Computed values

GeSiCSn (space group P3m1) / r²SCAN / lattice parameter a: 3.715 Å / lattice constant c: 6.182 Å / density: 5.201 g cm⁻³ / mean nearest-neighbour distance: 2.102 Å / shortest Si–neighbor distance in the first coordination shell: 1.906 Å / longest Si bond length in the first coordination shell: 1.906 Å
BaSn2Te3 (space group P-3m1, no. 164) / HSE / lattice parameter a: 4.652 Å / lattice constant c: 11.53 Å / density: 5.822 g cm⁻³ / mean nearest-neighbour distance: 3.267 Å
ordered SrZn0.5Cd1.5AlSi (space group C2, no. 5) / r²SCAN / lattice parameter a: 6.304 Å / lattice parameter b: 11.24 Å / lattice constant c: 6.301 Å / density: 5.117 g cm⁻³ / mean nearest-neighbour distance: 2.739 Å / β (conventional cell): 90.03 deg
wurtzite cadmium selenide (space group P6_3mc, no. 186) / r²SCAN / lattice parameter a: 4.340 Å / lattice constant c: 7.078 Å / density: 5.505 g cm⁻³ / mean nearest-neighbour distance: 2.655 Å / shortest Se–neighbor distance in the first coordination shell: 2.655 Å / longest Se bond length in the first coordination shell: 2.661 Å; vs experimental value: a = 4.3, c = 7.007 Å (wurtzite), density = 5.68 g/cm³ (hexagonal, class 6mm)
Sc4HfTiIr6 (space group C2/m), -0.5% biaxial strain in the (100) plane / r²SCAN / lattice parameter a: 8.851 Å / lattice parameter b: 6.779 Å / lattice constant c: 6.904 Å / density: 13.18 g cm⁻³ / mean nearest-neighbour distance: 2.733 Å / shortest Sc–neighbor distance in the first coordination shell: 2.760 Å
NiO2 (nickel dioxide) (space group P6_3mc, no. 186), (0001) in-plane biaxial strain of +0.75% / HSE06+D3 / lattice parameter a: 2.781 Å / density: 4.950 g cm⁻³ / mean nearest-neighbour distance: 1.852 Å / shortest Ni–neighbor distance in the first coordination shell: 1.852 Å / longest Ni bond length in the first coordination shell: 1.852 Å / ε⊥ (normal to the (0001) plane): -0.569 %
Janus SnSSe (space group P3m1), +3% uniaxial strain along [11-20] / r²SCAN+D3(BJ) / lattice parameter a: 3.750 Å / density: 5.105 g cm⁻³ / mean nearest-neighbour distance: 2.607 Å / shortest Sn–neighbor distance in the first coordination shell: 2.576 Å / longest Sn bond length in the first coordination shell: 2.708 Å / mean transverse strain ε_trans: -0.851 %
CuAlTe2 (copper aluminum telluride) (space group R3m, no. 160), uniaxially strained by +1.5% along [1-100] / r²SCAN / lattice parameter a: 4.325 Å / lattice constant c: 20.75 Å / density: 5.181 g cm⁻³ / mean nearest-neighbour distance: 2.573 Å / shortest Cu–neighbor distance in the first coordination shell: 2.545 Å / longest Cu bond length in the first coordination shell: 2.677 Å; vs experimental value: unstrained CuAlTe2 (chalcopyrite, I-42d): density = 5.5 g/cm³
CoTeI (space group Pmmn), +1.6% uniaxial strain along [100] / r²SCAN+rVV10 / lattice parameter a: 3.832 Å / lattice parameter b: 5.044 Å / lattice constant c: 8.202 Å / density: 6.567 g cm⁻³ / mean nearest-neighbour distance: 2.562 Å / shortest I–neighbor distance in the first coordination shell: 2.602 Å
TiSi2-type RuAl2, (100) in-plane biaxial strain of -1% / r²SCAN / lattice parameter a: 4.730 Å / lattice parameter b: 7.900 Å / lattice constant c: 8.695 Å / density: 6.338 g cm⁻³ / mean nearest-neighbour distance: 2.551 Å / shortest Al–neighbor distance in the first coordination shell: 2.551 Å; vs experimental value: RuAl2 (Fddd): a = 4.715 Å (on the paper's own axes); unstrained RuAl2 (Fddd): density = 6.206 g/cm³ (X-ray)
orthorhombic Sb2Se3 (space group Pnma), -2% biaxial strain in the (100) plane / HSE06+D3 / lattice parameter a: 12.36 Å / lattice parameter b: 3.884 Å / lattice constant c: 11.32 Å / density: 5.871 g cm⁻³ / mean nearest-neighbour distance: 2.627 Å / shortest Se–neighbor distance in the first coordination shell: 2.586 Å; vs experimental value: Sb2Se3 (Pnma): a = 11.77, b = 3.962, c = 11.62 Å (diffraction, on the paper's own axes); unstrained Sb2Se3 (Pnma): density = 5.848 g/cm³
EuGe2-type calcium disilicide / r²SCAN / lattice parameter a: 3.880 Å / lattice constant c: 4.934 Å / density: 2.484 g cm⁻³ / mean nearest-neighbour distance: 2.607 Å / avg. distance from Ca to its 6 NNs: 3.034 Å; vs experimental value: a = 3.85, c = 5.2 Å (diffraction); CaSi2 (C12, R-3m): density = 2.5 g/cm³